Computed values

Within PBE0@PBE, MoTe₄W (P6̄m2, #187) (under uniaxial strain of -1.6% in the [11̄00] direction) is found to have a theoretical E_g^dir of 2.065 eV.
Cs2Pb2Cl3IBr2 (Pmm2) was studied in PBEsol0, where its theoretical E_g^dir equals 2.969 eV.
Within HSE06@PBE, M'-YTaO4 (P2/c) (-2.4% biaxial strain in the (001) plane) is found to have a theoretical E_g^dir of 6.317 eV. In the lab, unstrained YTaO4 (C2/c) shows an optical gap of 5.0 eV (single crystal, absorption edge from Tauc plots of polarized transmittance).
Within LDA, Ga₃InSe₃Te (P3m1, #156) (ε_biax = -0.75% in the (0001) plane) is found to have a theoretical E_g^dir of 0.320 eV.
Within GGA-PBE, GaAl4Sb5 (R3m) (+0.75% biaxial strain in the (0001) plane) is found to have a theoretical E_g^dir of 0.403 eV. Measurements on Al0.8Ga0.2Sb (alloy, F-43m) find a band gap of 1.49 eV (300 K, cast ingot, p-type 8.6e17 to 2.8e18 cm-3, optical).
magnesium sulfide (MgS) (F4̄3m, #216) was studied in HSE, where its theoretical E_g^dir equals 4.513 eV.
InN₄Sc₂Y (P2/m, #10) ([100]–[010] shear strain: +1.5%) was studied in HSE, where its theoretical E_g^dir equals 1.849 eV.
Within GGA-PBE, polar orthorhombic zirconia is found to have a theoretical E_g^dir of 3.964 eV. In experiments on ZrO2 (monoclinic, P21/c), the smallest direct gap is 5.3 eV (electron energy loss spectroscopy).
BaSrZr2O6 (P4/mmm) (at 4 GPa) was studied in PBE0@PBE, where its theoretical E_g^dir equals 6.128 eV.
AlBN₂ (P4̄m2, #115) was studied in GGA-PBEsol, where its theoretical E_g^dir equals 2.922 eV.
Within RPBE, chlorargyrite (silver chloride) (ε_biax = -1.5% in the (110) plane) is found to have a theoretical E_g^dir of 2.825 eV. Measurements on unstrained AgCl (Fm-3m) find a smallest direct gap of 5.1 eV (roughly, at an unstated temperature, from the absorption edge).
Within LDA, hexagonal zinc indium sulfide (P6₃mc, #186) (under uniaxial strain of -3% in the [11̄00] direction) (remark: doubtful: the gap is so narrow that the bands may be crossed or inverted) is found to have a theoretical E_g^dir of 0.063 eV. Experimentally, unstrained ZnIn2S4 (hexagonal, P63mc) has a band gap of 2.4 eV (powder, UV-vis diffuse reflectance).
Within r²SCAN, Be₂Na₂O₃ (P2₁/c, #14) ([001]–[010] shear strain: +1.12%) is found to have a theoretical E_g^dir of 5.169 eV.
Au₂Br₂ClNa (P3m1, #156) (at p = 2 GPa) was studied in HSE03, where its theoretical E_g^dir equals 0.852 eV.
Within HSE06@PBE, AlAs₄B₄Sb (Cm, #8) is found to have a theoretical E_g^dir of 1.529 eV.
Within r²SCAN, AlInPSb (Pmm2, #25) (in the InGaPSb lattice) is found to have a theoretical E_g^dir of 0.652 eV.